DFT results

Q: What does r2SCAN give for C_N (site 5 of 7) in Hf5ZrVN7 (space group R3m) (dopant: C, 14.3%) (remark: not the ground state; doubtful)?
A: The density of states within about 0.4 eV of the Fermi level is 0.392 states/eV per atom.

Q: What does r2SCAN give for Sr2CuSi (space group R3m)?
A: The density of states within about 0.4 eV of the Fermi level is 0.591 states/eV per atom.

Task: estimate the MGGAC result for V_Pt^{0} in BaPtN (space group P4_2/mmc) (24-atom supercell).
Answer: density of states within about 0.4 eV of the Fermi level 0.437 states/eV per atom

Task: estimate the vdW-DF2 result for MgZr2Mo (space group P4/mmm).
Answer: density of states within about 0.4 eV of the Fermi level 0.958 states/eV per atom

Q: What does rev-vdW-DF2 give for Ca4RhPd3 (space group P4/mmm)?
A: The density of states within about 0.4 eV of the Fermi level is 0.404 states/eV per atom.

Q: What does rVV10 give for V2S (space group P4/nmm)?
A: The density of states within about 0.4 eV of the Fermi level is 0.797 states/eV per atom.

Task: estimate the r2SCAN result for Zr_Ta in ordered Ta0.5Nb0.5Mo (space group P4/mmm) (substituted fraction x = 1/8).
Answer: density of states within about 0.4 eV of the Fermi level 0.730 states/eV per atom

Task: estimate the PBEsol result for Ag_Ru in HfRuCo2B (space group P2/m) (substituted fraction x = 1/6).
Answer: density of states within about 0.4 eV of the Fermi level 0.489 states/eV per atom, spin polarisation near the Fermi level -17.00 %, net spin moment of the cell 2.822 μB and largest spin moment on one atom 0.343 μB

Task: estimate the rev-vdW-DF2 result for Ti_Ta^{0} in TiTaC (space group P3m1) (27-atom supercell).
Answer: density of states within about 0.4 eV of the Fermi level 0.763 states/eV per atom

Q: What does r2SCAN give for C15 ZrMo2?
A: The density of states within about 0.4 eV of the Fermi level is 0.573 states/eV per atom.

Task: estimate the HSE06 result for neutral vanadium on the titanium site in TiV7 (space group R-3m) (32-atom supercell).
Answer: density of states within about 0.4 eV of the Fermi level 1.284 states/eV per atom

Task: estimate the HISS result for V_P^{0} in tetragonal GeP (32-atom supercell).
Answer: density of states within about 0.4 eV of the Fermi level 0.208 states/eV per atom

Task: estimate the PBEsol result for Ga substituting for B in Sr2Pt6BSb (space group R-3m) (1 in 4).
Answer: density of states within about 0.4 eV of the Fermi level 0.433 states/eV per atom

Q: What does LDA give for MoRuIrO6 (space group P3m1)?
A: The density of states within about 0.4 eV of the Fermi level is 0.401 states/eV per atom, the spin polarisation near the Fermi level is -19.82 % and the largest spin moment on one atom is 1.476 μB.

Task: estimate the r²SCAN+SOC result for a neutral Ge vacancy (next to 6 Pt and 2 Si) in Pt7PdGe2Si6 (space group Pm) (32-atom cell).
Answer: density of states within about 0.4 eV of the Fermi level 0.243 states/eV per atom

Q: What does SG4 give for Y3Pd2 (space group R-3)?
A: The density of states within about 0.4 eV of the Fermi level is 1.019 states/eV per atom.

Q: What does PBEsol give for Pd_Pt (site 3 of 3) in Co3Pt5 (space group P4/mmm) (dopant: Pd, 5%)?
A: The density of states within about 0.4 eV of the Fermi level is 1.089 states/eV per atom, the spin polarisation near the Fermi level is -46.08 %, the net spin moment of the cell is 29.82 μB and the largest spin moment on one atom is 1.978 μB.

Q: What does HSE06 give for Ti_Hf (8-fold site) in Hf5Ge3 (space group P6_3/mcm) (dopant: Ti, 10%)?
A: The density of states within about 0.4 eV of the Fermi level is 0.374 states/eV per atom.

Task: estimate the PBEsol result for a neutral Cu-on-Ti antisite in ZrTiPd2Cu2Al2 (space group P-4m2) (32-atom cell).
Answer: density of states within about 0.4 eV of the Fermi level 0.497 states/eV per atom

Q: What does MS-B86bl give for W_In in antiperovskite Sc3InN (substituted fraction x = 1/8)?
A: The density of states within about 0.4 eV of the Fermi level is 0.475 states/eV per atom.

Task: estimate the HSE06 result for V_Cr^{0} in CuZnCr4S8 (space group I-4m2) (28-atom supercell).
Answer: density of states within about 0.4 eV of the Fermi level 0.197 states/eV per atom, spin polarisation near the Fermi level 65.21 %, net spin moment of the cell 16.03 μB and largest spin moment on one atom 2.959 μB

Q: What does r2SCAN give for Ag_Al^{0} in Au2Ag5Al (space group Pbam) (32-atom supercell)?
A: The density of states within about 0.4 eV of the Fermi level is 0.256 states/eV per atom.

Q: What does optB88-vdW give for Cd_Mg in MgTiGa2 (space group P4/mmm) (substituted fraction x = 1/8)?
A: The density of states within about 0.4 eV of the Fermi level is 0.403 states/eV per atom.

Task: estimate the r2SCAN result for Zr substituting for Ti in Ti2InS (space group R-3m) (1 in 14).
Answer: density of states within about 0.4 eV of the Fermi level 0.787 states/eV per atom

Q: What does rMS-RPBEl give for Au4GeSb3 (space group Pm-3m)?
A: The density of states within about 0.4 eV of the Fermi level is 0.453 states/eV per atom.

Task: estimate the PBEsol result for BaAgAlSn2 (space group C2).
Answer: density of states within about 0.4 eV of the Fermi level 0.329 states/eV per atom

Q: What does HSE06 give for InSnSe3 (space group P-1) (remark: doubtful: the average over energy may be far from the value at the Fermi level itself, and can even change the other way)?
A: The density of states within about 0.4 eV of the Fermi level is 0.169 states/eV per atom.

Task: estimate the BEEF-vdW result for Co2NiCu3Al6 (space group Cm).
Answer: density of states within about 0.4 eV of the Fermi level 0.345 states/eV per atom and spin polarisation near the Fermi level -4.25 %

Q: What does LDA give for Mn substituting for Mg (next to 3 Al, 3 Ir, 4 Mg and 1 Pt) in Mg4IrPtAl2 (space group P-6m2) (1 in 16)?
A: The density of states within about 0.4 eV of the Fermi level is 0.433 states/eV per atom, the spin polarisation near the Fermi level is -0.90 %, the net spin moment of the cell is 3.024 μB and the largest spin moment on one atom is 3.263 μB.

Q: What does LDA give for MgSc3Au2 (space group P4/mmm)?
A: The density of states within about 0.4 eV of the Fermi level is 0.979 states/eV per atom.

As measured, FeB (Pnma) has an ordered moment of 1.1 μB (for Fe, 4 K, magnetisation).
Task: estimate the r²SCAN+rVV10 result for FeB (space group Cmcm).
Answer: density of states within about 0.4 eV of the Fermi level 0.479 states/eV per atom, spin polarisation near the Fermi level -47.95 % and largest spin moment on one atom 2.034 μB

Task: estimate the PBEsol result for Yb2Si2O7 (space group C2/m).
Answer: density of states within about 0.4 eV of the Fermi level 2.812 states/eV per atom